Computed values

| compound | symmetry | case | functional | remark | result | lab value |
|---|---|---|---|---|---|---|
| beta-trisilicon tetranitride | - | uniaxial strain ε = +1.5% along [0001] | non-SCC DFTB (tight binding) | - | ΔE vs. the undeformed cell 3.827 meV atom⁻¹; uniaxial stress (tension positive) 7.735 GPa | - |
| Mn3Co2Ni7 | P2/m | - | MEAM (force field) | - | average volume per atom 11.3 Å³/atom | - |
| TiTaRu2 | Fm-3m | - | LDA | - | lowest ω_opt(Γ) (< 0 if imaginary) 169.6 cm^-1 | - |
| digallium trisulfide | R-3c | (0001) biaxial strain, ε = +2.4% | GGA-PBE | - | ΔE vs. the undeformed cell 11.18 meV atom⁻¹; mean in-plane stress (negative in compression) 4.014 GPa | - |
| LaLuNb2O8 | I-4 | - | RPBE | doubtful: it includes the strain energy of another functional's geometry | formation energy from the elements -2.99 eV/atom | - |
| dhcp Pd | P63/mmc | +2% biaxial strain in the (0001) plane | r²SCAN | - | D(E) averaged from about 0.2 eV below to about 0.2 eV above EF 2.220 states/eV per atom; Fermi-surface average of vF 2.158 10⁵ m/s | - |
| YSc2InN4 | Cmme | - | PW91 | doubtful: it includes the strain energy of another functional's geometry | energy relative to the ordered I4/mmm structure -27.78 meV atom⁻¹ | - |
| copper | Fm-3m | - | revPBE | - | average volume per atom 12.2 Å³/atom | volume = 11.81 Å³/atom (diffraction) |